First-principles data

Compound; Space group; Functional; Remark; Magnetic moment per atom [Bohr magnetons per atom]; experimental value
NaPa(AsO4)2; I-4m2, tetragonal; r²SCAN; -; 0.0; -
K2PbCl6; Fm-3m, cubic; r2SCAN+rVV10; -; 0.0; -
KP3O8; P-3, trigonal; r²SCAN; -; 0.0; -
RbSCN; Pmc21, orthorhombic; PBEsol; -; 0.0; -
PdCr2Te4; Fd-3m, cubic; r²SCAN; -; 0.8; -
NaWF6; C2/m, monoclinic; r2SCAN+U; the magnetic order is undecided; 0.1; -
Rh5Pt2Al6; R-3m, rhombohedral; r²SCAN; -; 0.0; -
UAsS; P4/nmm; r²SCAN; the magnetic order is undecided; 0.9; saturation moment per atom 0.39 μB (4.2 K, spontaneous moment from easy-axis magnetisation)